{"compound": "gamma-TaNO", "system": "(001) plane strained biaxially by -1.6%", "method": "PBEsol", "electron effective mass [electron masses]": 0.75}
{"compound": "NbV", "space_group": "Pm-3m, no. 221", "method": "LDA", "elastic constant C44 [GPa]": 0.60, "Poisson's ratio (Hill average)": 0.466, "longitudinal speed of sound in a polycrystal [km/s]": 5.221, "transverse speed of sound in a polycrystal [km/s]": 1.321, "elastic Debye temperature [K]": 181.9, "measured": "NbV (alloy, Im-3m): Poisson's ratio 0.381 (Hill average of constants from in-situ neutron diffraction), Debye temperature 298 K (calorimetric, low-temperature specific heat)"}
{"compound": "anti-Ruddlesden-Popper Sr₄Sb₂O", "system": "shear strain of +4.5% between the [100] and [001] directions", "method": "PBEsol", "remark": "doubtful", "mean electronic relative permittivity": 9.742, "long-wavelength refractive index (mean over directions)": 3.121}
{"compound": "TiSiC₂", "space_group": "P3m1, no. 156", "method": "PBE", "density [g/cm³]": 3.506, "mean distance to the nearest neighbour [Å]": 1.942, "lattice constant a [Å]": 3.212, "lattice constant c [Å]": 10.60, "mean distance from the Ti site to its 4 nearest neighbours [Å]": 2.018}
{"compound": "C14 MgZn₂", "method": "TPSS", "remark": "doubtful", "density of states within about 0.4 eV of the Fermi level [states/eV per atom]": 0.278}
{"compound": "rutile MoO2", "space_group": "P42/mnm", "system": "+1.2% uniaxial strain along [001]", "method": "CHGNet 0.3.0 (machine-learned potential)", "energy relative to the unstrained cell [meV/atom]": 1.010, "uniaxial stress, positive in tension [GPa]": 2.107}
{"compound": "SrHfO3", "space_group": "Cmcm", "method": "r2SCAN", "volume [Å³ per atom]": 13.6}
{"compound": "W₂SeTe₃", "space_group": "P3m1, no. 156", "method": "PBE", "calculated smallest direct gap [eV]": 0.959}